r²SCAN predicts that NiCu3Be4 (space group Im-3m) has an elastic shear modulus of 81 GPa and a Young's modulus E of 209 GPa.
r2SCAN+rVV10 gives the MgBeP2S6(0001) surface (space group P-31c, no. 163) an ionisation energy of 6.69 eV.
r2SCAN+U predicts that Y2Cu3O6 (space group C2/m, no. 12) has a max. atomic moment of 0.68 Bohr magnetons, a net magnetization of 0.00 T and an energy advantage of parallel spin alignment over the best alternative arrangement of -8 meV per magnetic atom.
r²SCAN gives Ba2BiCdO6 (space group Fm-3m, no. 225) a total magnetic moment per atom of 0.00 μB per atom.
r²SCAN predicts that SnAs2 (space group Pnnm, no. 58) has a volume per atom of 25.0 Å^3/atom.
r2SCAN+U gives ordered Cd0.5Zn0.5NiPtO4 (space group C222_1, no. 20) a total magnetic moment per atom of 0.00 μB per atom.
r²SCAN gives TiSnF6 (space group P1, no. 1) a volume per atom of 14.7 Å^3/atom.
r²SCAN gives D4-ordered AgSbTe2 an incompressibility of 52 GPa. Measurements on AgSbTe2 (rocksalt (B1), disordered Ag/Sb, Fm-3m) find a bulk modulus of 45 GPa (powder, 300 K, high-pressure X-ray diffraction).
HSE06 gives CaRh2O4 (space group P4122) a theoretical E_g^dir of 3.33 eV and a theoretical E_gap with SO coupling of 3.28 eV.
r2SCAN+rVV10 gives Cs2MgHgCdTe4 (space group I222, no. 23) a volume per atom of 37.6 Å^3/atom.
G0W0 from r2SCAN gives CsBeBr3 (space group R3m, no. 160) a G0W0-corrected r2SCAN minimum direct band gap of 7.57 eV and a direct QP gap minus fundamental QP gap (G_0W_0 from r2SCAN) of 0.42 eV.
r²SCAN gives PdGaO2 (space group P6_3/mmc, no. 194) a volume per atom of 11.3 Å^3/atom.
r²SCAN gives LaAg8Zn4 (space group I4/mmm, no. 139) a total magnetic moment per atom of 0.00 μB per atom.
HSE06+D3 gives WS2 (space group P6_3/mmc, no. 194) a static relative permittivity of 10.9.
Boltzmann equation in r2SCAN+rVV10 gives CsTlAg2Mn6Te8 (space group Pmc2_1, no. 26) (temperature: 300) a mean ratio of phonon line width to phonon frequency at 300 K (DFT-BTE, r2SCAN) of 4.67 % and a Wigner coherence term as a fraction of the total lattice thermal conductivity at 300 K (r2SCAN, Boltzmann transport) of 30.07 %.
r²SCAN predicts that Y5PdAu4Ga30 (space group P4/m, no. 83) has a formation energy per atom of -0.36 eV/atom.
HSE06 gives MgBeS2 (space group P4_12_12, no. 92) a κ_ph at 300 K along the most thermally conductive direction, from the BTE at the HSE06 level of 16.84 W/mK.
r²SCAN gives IrBe5 (space group F-43m, no. 216) a ρ of 7.55 g/cm³, a decomposition energy (negative if stable) of -76 meV atom⁻¹, a cohesive energy per atom of 4.79 eV/atom and a N(E_F) of 0.30 per eV per atom.
r²SCAN gives orthorhombic Sr2Si a ρ of 3.37 g/cm³, a decomposition energy (negative if stable) of -35 meV atom⁻¹ and a cohesive energy per atom of 3.22 eV/atom.
r2SCAN+rVV10 gives KMn2Bi2 (space group I4/mmm, no. 139) a formation energy per atom of -0.23 eV/atom.
r²SCAN gives the V3W(321) surface (space group Pm-3n, no. 223) a γ_surf of 2.94 J/m2.
r²SCAN gives Bi24V2O41 (space group P222, no. 16) a volume per atom of 16.2 Å^3/atom.
r²SCAN gives TiRe4N3 (space group P63/mmc) a volume per atom of 10.9 Å^3/atom.
r²SCAN predicts that Nb2InN (space group P6_3/mmc, no. 194) has a ρ of 8.40 g/cm³, a decomposition energy (negative if stable) of 116 meV atom⁻¹, a cohesive energy per atom of 5.69 eV/atom and a N(E_F) of 0.46 per eV per atom.